Calculations on tetragonal ordered Ba₀.₅Ca₀.₅ZrO₃ (#123) with r2SCAN meta-GGA yield an average volume per atom of 14.4 Å3/atom. With r2SCAN meta-GGA, we obtain for monoclinic Al₅CuCo (#8) an average volume per atom of 14.1 Å3/atom. With EAM (force field), we obtain for orthorhombic WTi (#65) (biaxially strained by +3% in the (010) plane) an average volume per atom of 17.4 Å3/atom. With DFT (PBEsol), we obtain for orthorhombic Al₆P₅As (#21) an average volume per atom of 20.8 Å3/atom. Calculations on orthorhombic Ta₂O₅ (#65) (ε_[010] = +1%, uniaxial) with CHGNet 0.3.0 (machine-learned potential) yield an average volume per atom of 14.2 Å3/atom. When unstrained Ta2O5 (Pmmm) is measured, the volume is 12.73 Å³/atom (diffraction). With DFT (PBE), we obtain for rhombohedral ordered LaAl₀.₅Ga₀.₅O₃ (#148) (5 GPa) an average volume per atom of 11.3 Å3/atom. With r2SCAN meta-GGA, we obtain for hexagonal PtSrSb (#187) an average volume per atom of 26.9 Å3/atom. With PET-OMat-S (machine-learned potential), we obtain for cubic TiBiLa₂O₆ (#225) an average volume per atom of 14.9 Å3/atom. With PBE+D3(BJ), we obtain for SnZrGe2Se8 (Pmm2) (at 4 GPa) an average volume per atom of 21.9 Å3/atom. Calculations on tetragonal ordered Hf₀.₅Zr₀.₅O₂ (#88) (biaxially strained by +1% in the (001) plane) with DFT (PBE) yield an average volume per atom of 11.6 Å3/atom. Calculations on orthorhombic ordered Ta₀.₂₅Nb₀.₇₅N (#25) with DFT (PBEsol) yield an average volume per atom of 10.7 Å3/atom. Calculations on tetragonal Au₃Pd (#139) (ε_[001] = -0.75%, uniaxial) with PET-OMat-S (machine-learned potential) yield an average volume per atom of 17.2 Å3/atom.